compound & symmetry & case & theory & remark & ω$_{max}$(Γ) [cm-1] & experiment \\
\hline
rock-salt GaN & - & -3% biaxial strain in the (111) plane & PBEsol & without LO-TO splitting & 307 & unstrained GaN (F-43m): highest zone-centre phonon 552 cm⁻¹ \\
ZrP2O6F2 & P-3m1 & - & SevenNet-0+D3(BJ) (machine-learned potential) & without LO-TO splitting & 1086 & - \\
Ni$_{4}$Cr & I4/m & on the lattice of MoNi4 & HSE06 & without LO-TO splitting & 248 & - \\
Zr$_{3}$In & I4/mmm & - & PBEsol & without LO-TO splitting & 197 & - \\
NiRhNb & P6$_{3}$/mmc & - & PET-OMat-S (machine-learned potential) & without LO-TO splitting & 240 & - \\
Ir$_{2}$BaBP & I4mm & - & SevenNet-l3i5 (machine-learned potential) & without LO-TO splitting & 578 & - \\
B2 AlPd & - & +1.12% shear strain between [110] and [001] & PBEsol & without LO-TO splitting & 245 & - \\
NiSiS3 & C2/m & on the lattice of PdSiS3 & rVV10 & without LO-TO splitting & 532 & - \\
Sc3AsS2Se4 & Cm & - & HSE06+D3(BJ) & without LO-TO splitting & 343 & - \\
PdHfGeSi & Pmn2$_{1}$ & on the lattice of TiPdGeSi & PBEsol & without LO-TO splitting & 391 & - \\
1T-PdTe$_{2}$ & - & - & SevenNet-l3i5 (machine-learned potential) & without LO-TO splitting & 157 & - \\
Cd5Se4Te & R3m & - & PET-OMAD-S (machine-learned potential) & without LO-TO splitting & 194 & - \\